DFT results

With r²SCAN, we obtain for monoclinic ordered In0.5Al0.5S (Cm) a formation energy of -0.95 eV/atom.

With SevenNet-l3i5 (machine-learned potential), we obtain for trigonal CuZrF6 (copper(II) hexafluorozirconate) (P-31c) a formation energy of -2.87 eV/atom.

With r²SCAN, we obtain for orthorhombic Ag3Au4 (Immm) a formation energy of -0.07 eV/atom.

With SCAN+rVV10, we obtain for MnCr6Al5 (Cmmm) (remark: doubtful: it includes the strain energy of another functional's geometry) a formation energy of -0.10 eV/atom.

Calculations on Co2Ni2SnGe (Pmc21) with r²SCAN (remark: doubtful: it includes the strain energy of another functional's geometry) yield a formation energy of -0.03 eV/atom.

Calculations on tetragonal PdNiCo2 (P4/nmm) with MS1 (remark: doubtful: it includes the strain energy of another functional's geometry) yield a formation energy of -0.05 eV/atom.

With MACE-MPA-0 (machine-learned potential), we obtain for MoMnNi6 (P-6m2) a formation energy of -0.09 eV/atom.

With rVV10, we obtain for trigonal Mo2HfSe2Te4 (P3m1) a formation energy of -0.47 eV/atom.

With GGA-PBEsol, we obtain for RbK2Cu3P2 (R-3m) a formation energy of -0.31 eV/atom.

With MS2, we obtain for cubic SnBa3O5 (P-43m) a formation energy of -2.33 eV/atom.

Calculations on wurtzite-stannite copper zinc tin sulphide with r²SCAN yield a formation energy of -0.58 eV/atom. As measured, Cu2ZnSnS4 (I-4) has a formation enthalpy of -468 kJ/mol (at 298 K, by reaction calorimetry from simple sulphides).

With GGA-PBEsol, we obtain for rhombohedral UNaO4 (R-3m) a formation energy of -2.51 eV/atom.

Calculations on tetragonal Ti2ZrNbO8 (P422) with HSE (remark: doubtful: it includes the strain energy of another functional's geometry) yield a formation energy of -3.15 eV/atom.

With MACE-MPA-0 (machine-learned potential), we obtain for TaRe3S5Te3 (Pm) (remark: doubtful: it includes the strain energy of another functional's geometry) a formation energy of -0.37 eV/atom.

Calculations on Ir7Sn (Fm-3m) with RPA@r²SCAN yield a formation energy of -0.03 eV/atom.

With PET-MAD-S 1.6 (machine-learned potential), we obtain for cubic CdMgRb2F6 (Fm-3m) a formation energy of -3.16 eV/atom.

Calculations on monoclinic Au6Hf4CdMg3 (Pm) with GGA-PBEsol yield a formation energy of -0.39 eV/atom.

With optB88-vdW, we obtain for monoclinic In5Zn3La2 (C2) (remark: doubtful: it includes the strain energy of another functional's geometry) a formation energy of -0.30 eV/atom.

Calculations on Ga2ZrO5 (Cmcm) with r²SCAN yield a formation energy of -2.65 eV/atom.

With r²SCAN, we obtain for tetragonal AlGaIn2S4 (I-4) a formation energy of -0.74 eV/atom.

Calculations on ZrCrAl6 (P4/mmm) with MACE-MPA-0 (machine-learned potential) yield a formation energy of -0.28 eV/atom.

With SevenNet-0 (machine-learned potential), we obtain for UAgGa (P63/mmc) a formation energy of -0.05 eV/atom.

Calculations on Ca2Au2Ga3Al (Cm) with SCAN (remark: doubtful: it includes the strain energy of another functional's geometry) yield a formation energy of -0.75 eV/atom.

With SevenNet-0 (machine-learned potential), we obtain for Pt2Cu3Au3 (P2/m) (P2/m order with 67% unlike pairs) a formation energy of -0.09 eV/atom.